Computed values

TM predicts that Ba2MgH6 (P-3m1) has a calculated band gap of 3.10 eV.

LAK gives ZnTe (P6422) (+2.25% uniaxial strain along [0001]) a volume of 27.8 Å³ per atom. In experiments on unstrained ZnTe (F-43m), the volume is 28.22 Å³/atom (diffraction).

HSE06+BSE predicts that PbHOBr (P63mc) has a refractive index at 589 nm with excitons of 2.519.

DFT-PBEsol predicts that orthorhombic Ba2CuO3 (Immm) has a volume of 16.5 Å³ per atom.

hybrid DFT (HSE06) predicts that orthorhombic SnPbSi2O8 (Cmm2) has a calculated smallest direct gap of 2.476 eV.

DFT (r2SCAN) predicts that cubic NbIr3 (Pm-3m) has a density of states within about 0.2 eV of the Fermi level of 0.347 states/eV per atom, a mean Fermi velocity of 6.524 10⁵ m/s, a shear modulus (Hill average) of 217.7 GPa, a Young's modulus (Hill average) of 538.3 GPa, an elastic constant C11 of 560.1 GPa and an elastic constant C12 of 230.7 GPa.

LAK predicts that hexagonal CaNi3Al2 (P6/mmm) (external pressure of 8 GPa) has a volume of 14.5 Å³ per atom.

BEEF-vdW gives orthorhombic W2IrRh (Cmmm) (remark: doubtful: it includes the strain energy of another functional's geometry) a formation energy of -0.20 eV per atom.

hybrid DFT (HSE06) predicts that tetragonal Hf3PdAg2 (P4/mmm) (remark: doubtful: it includes the strain energy of another functional's geometry) has a formation energy of -0.11 eV per atom.

DFT (LDA) gives cubic Ba2RuAlO6 (Fm-3m) (remark: not the ground state) a density of states within about 0.2 eV of the Fermi level of 0.432 states/eV per atom, a spin polarisation near the Fermi level of 14.08 % and a largest spin moment on one atom of 1.265 μB.

DFT (LDA) gives tetragonal Ag2ZnGeTe4 (I-42m) a density of states within about 0.2 eV of the Fermi level of 0.135 states/eV per atom.

DFT-PBEsol predicts that tetragonal HfTiWSn (P4mm) has an elastic constant C13 of 121.9 GPa, an elastic constant C33 of 206.4 GPa, an elastic constant C44 of 81.34 GPa, a Drude plasma energy (mean over directions) of 3.514 eV, a Drude plasma energy (in the basal plane) of 3.377 eV and a Drude plasma energy (along c) of 3.773 eV.